Calculated properties

α-cobalt [P6_3/mmc, hexagonal] by rSCAN => average DOS within approximately ±0.2 eV of the Fermi level 0.819 states/eV per atom, ⟨v_F⟩ 3.902 10⁵ m/s, spin polarisation of the electronic states near the Fermi level -69.49 %, highest spin moment of any atom 1.776 μ_B [measured: ordered moment 1.71 μB (powder, for Co)]
YIn2AlSb4 [I4/mmm, tetragonal] by PET-MAD-S 1.6 (machine-learned potential) => Hill shear modulus 20.71 GPa, E_VRH 55.74 GPa, elastic tensor component C11 124.0 GPa, elastic tensor component C12 25.48 GPa, elastic tensor component C13 30.04 GPa, elastic tensor component C33 123.3 GPa
NbS [P-6m2], -1% biaxial strain in the (10-10) plane by PBEsol => cell volume per atom 15 Å3/atom [measured: unstrained NbS (P-6m2): volume 15.55 Å³/atom (diffraction)]
NiV2S4 [C2/m, monoclinic] by r2SCAN (remark: doubtful: a missing or small moment may come from starting with too little spin, or none) => cell volume per atom 15 Å3/atom
HfZrSnSe6 [R-3, rhombohedral], R-3 configuration, 100% heteroatomic pairs by MACE-MPA-0 (machine-learned potential) (remark: doubtful: it includes the strain energy of another functional's geometry) => heat of formation -1.0 eV/atom
In6N4PAs [P3m1, trigonal], +2% (0001) biaxial strain, out-of-plane dimension fixed by r2SCAN => mean NN distance 2.254 Å, shortest P–neighbor distance in the first coordination shell 2.461 Å, maximum distance from P to its first-shell neighbors 2.597 Å
Y4LuP5 [I4/m, tetragonal], biaxial ε_∥ = +3%, (001) plane by HSE06 => average DOS within approximately ±0.2 eV of the Fermi level 0.036 states/eV per atom
AgScSe2 [P3m1, trigonal] by MVS => m_h* (harmonic average over directions) 0.401 m₀
H4GeNBr3 [R3, rhombohedral] by r2SCAN+D3(BJ) => cell volume per atom 20 Å3/atom
RaAg2SiS4 [I222, orthorhombic] by PET-MAD-S 1.6 (machine-learned potential) (remark: doubtful: it relaxed to a cell whose proportions differ from the given one's by over 8%) => heat of formation -1.1 eV/atom
MgCd4S4Te [R3m], -1.2% uniaxial strain along [0001] by PBEsol => E(ε) − E(0) 0.709 meV atom⁻¹, uniaxial stress (tension positive) -0.716 GPa
1T-hafnium disulfide [P-3m1, trigonal] by rev-vdW-DF2 => lowest Γ-point phonon frequency excluding acoustic modes (imaginary reported as negative) 147.2 cm^-1
orthorhombic cadmium diphosphide, +2% (100) biaxial strain, out-of-plane dimension fixed by MVS => m_e* 0.53 m₀
InSc3N4 [R3m, rhombohedral], biaxial ε_∥ = +3.6%, (0001) plane by r2SCAN (remark: doubtful: two programs disagree under PBEsol) => E(ε) − E(0) 30.05 meV atom⁻¹
Pd2In [Pnma] by PBEsol => heat of formation -0.5 eV/atom [measured: formation enthalpy -181.2 kJ/mol (powder, 320 K, liquid-tin solution calorimetry)]
LiK2F6 [P-62m, hexagonal] by TPSS => average DOS within approximately ±0.2 eV of the Fermi level 1.764 states/eV per atom
MgZn3Se2Te2 [P3m1, trigonal] by PBEsol => m_e* 0.10 m₀
Zr2NiAs2 [P6_3/mmc, hexagonal] by MS-PBEl => average DOS within approximately ±0.2 eV of the Fermi level 0.185 states/eV per atom
SrLiSb [P6_3/mmc, hexagonal] by MACE-MPA-0 (machine-learned potential) => Hill shear modulus 28.92 GPa, E_VRH 68.87 GPa, elastic tensor component C11 82.61 GPa, elastic tensor component C12 14.97 GPa, elastic tensor component C13 23.08 GPa, elastic tensor component C33 51.37 GPa
TiTaCo [Fmmm, orthorhombic], biaxial ε_∥ = +4.5%, (010) plane by PBEsol => average DOS within approximately ±0.2 eV of the Fermi level 1.177 states/eV per atom, E(ε) − E(0) 42.87 meV atom⁻¹, average in-plane stress (tensile positive) 10.19 GPa
SnSe2 (tin diselenide) [Pbca, orthorhombic] by r2SCAN (remark: doubtful) => calculated band-gap energy 0.0 eV [measured: SnSe2 (P-3m1): band gap 1.21 eV (300 K, piezoreflectance)]
HfFeAl5 [P4/mmm, tetragonal], biaxial ε_∥ = -1.2%, (110) plane by HSE06 (remark: doubtful: the average over energy may be far from the value at the Fermi level itself, and can even change the other way) => average DOS within approximately ±0.2 eV of the Fermi level 0.281 states/eV per atom
triclinic silver dimolybdate by PBEsol (remark: doubtful) => m_h* (harmonic average over directions) 1.732 m₀
Y3NiLiCuAl3 [P-62c, hexagonal] by LDA => calculated band-gap energy 0.0 eV
Au2CdGeS4 [I-42m, tetragonal] by r2SCAN => heat of formation -0.3 eV/atom
RhAgCu6 [Pmm2] by HSE06 => cell volume per atom 13 Å3/atom
ScPt5Sb [P4/mmm, tetragonal] by LAK (remark: doubtful: it includes the strain energy of another functional's geometry) => heat of formation -0.8 eV/atom
orthorhombic tungsten(VI) oxide [Pbcn, orthorhombic], biaxial ε_∥ = -1%, (001) plane by HSE06 => calculated minimum direct energy gap 2.821 eV [measured: unstrained WO3 (P21/c): smallest direct gap 3.5 eV (direct optical gap, photoelectrochemical)]
orthorhombic beryllium silicon nitride, biaxial ε_∥ = -1.5%, (010) plane by TASK => m_h* (harmonic average over directions) 0.622 m₀
La2Mn2CGe2 [C2/m, monoclinic] by PBEsol => heat of formation -0.5 eV/atom
RuRhNi2Cu8 [I4/mmm] by PBEsol+DMFT => highest long-lived on-site d-electron moment in the paramagnetic (PM) phase 0.589 μ_B, largest instantaneous d-electron local moment 1.620 μ_B, quasiparticle mass renormalization 1.475
BaSn2Te3 [P-3m1, trigonal], P3m1 configuration, 33% heteroatomic pairs by r2SCAN => cell volume per atom 36 Å3/atom